Computed values

V6Pd3NiAg2 (space group C2/m) was studied in HSE06, where its volume per atom equals 14 Å3/atom.
Within r²SCAN+rVV10, germanous oxide (space group #44) is found to have a volume per atom of 20 Å3/atom.
SmRh (space group Pm-3m) was studied in PBEsol, where its volume per atom equals 20 Å3/atom. Experimentally, it has a volume of 20.82 Å³/atom (diffraction).
Within N12, Ti3MoCo2 (space group P4/mmm) is found to have a volume per atom of 14 Å3/atom.
Within WC, CsRbMgI4 (space group #107) is found to have a volume per atom of 44 Å3/atom.
Cs2CuMnI3Cl3 (space group #42) was studied in r2SCAN, where its volume per atom equals 34 Å3/atom.
Within r2SCAN, LiCa2Y3S6 (space group C2/m) is found to have a volume per atom of 21 Å3/atom.
Within PBEsol, LaPd2Ga (space group #194) is found to have a volume per atom of 20 Å3/atom.
BaSrLa2Co4O10 (space group I4/mmm) was studied in SevenNet-l3i5 (machine-learned potential), where its volume per atom equals 13 Å3/atom.
ZrSe (space group #194) was studied in BEEF-vdW, where its volume per atom equals 20 Å3/atom.
Y6Rh5Cu (space group #65) was studied in PET-OMAD-S (machine-learned potential), where its volume per atom equals 19 Å3/atom.
HfZrTiS4Se2 (space group #8) was studied in rev-vdW-DF2, where its volume per atom equals 22 Å3/atom.
Within PET-OMat-S (machine-learned potential), Pd2NiGe4 (space group #166) is found to have a volume per atom of 17 Å3/atom.
Mg4Hf4Cu3AgZn4 (space group P-43m) was studied in PBEsol, where its volume per atom equals 16 Å3/atom.
Within PBEsol, Ti3MoSi4 (space group #36) is found to have a volume per atom of 14 Å3/atom.
Within PET-OMat-S (machine-learned potential), MnFe2B (space group #82) is found to have a volume per atom of 9 Å3/atom.
MnFe4 (space group #166) was studied in SevenNet-l3i5 (machine-learned potential), where its volume per atom equals 11 Å3/atom.
Within PET-OMat-S+D3(BJ) (machine-learned potential), Ca3Hf2TiIr3Ga3 (space group Imm2) is found to have a volume per atom of 17 Å3/atom.
Fe4CoSi (space group #123) was studied in r²SCAN+rVV10, where its volume per atom equals 11 Å3/atom.
VFe3Mn2Ge2N2 (space group #42) was studied in PBEsol (remark: doubtful), where its volume per atom equals 11 Å3/atom.
Within MACE-MPA-0 (machine-learned potential), VPd11 (space group Cmmm) is found to have a volume per atom of 15 Å3/atom.
Within MACE-MPA-0 (machine-learned potential), LiLaNiSn (space group #216) is found to have a volume per atom of 20 Å3/atom.
LaYBi2 (space group #166) was studied in r2SCAN, where its volume per atom equals 34 Å3/atom.
Within PBEsol, SiO2 (space group P1) is found to have a volume per atom of 17 Å3/atom. When it is measured, the volume is 14.74 Å³/atom (diffraction).
LiAl4InS4Se4 (space group #111) was studied in PBEsol, where its volume per atom equals 23 Å3/atom.
Within r2SCAN, Ti4NbMoSi2 (space group #6) is found to have a volume per atom of 15 Å3/atom.
Within r2SCAN, Mg2RuSn (space group P63/mmc) is found to have a volume per atom of 19 Å3/atom.
Within r2SCAN, BaCoO2 (space group #152) is found to have a volume per atom of 17 Å3/atom. In the lab, it shows a volume of 16.62 Å³/atom (diffraction).
Within PBEsol, Fe2Pd7 (space group #69) is found to have a volume per atom of 14 Å3/atom.
Within r²SCAN+rVV10, MgNi6Ga8 (space group #148) is found to have a volume per atom of 14 Å3/atom.
Within PBEsol, V3Mo (space group Immm) is found to have a volume per atom of 14 Å3/atom.
bismuth pyrotitanate (space group #12) was studied in HSE06, where its volume per atom equals 15 Å3/atom.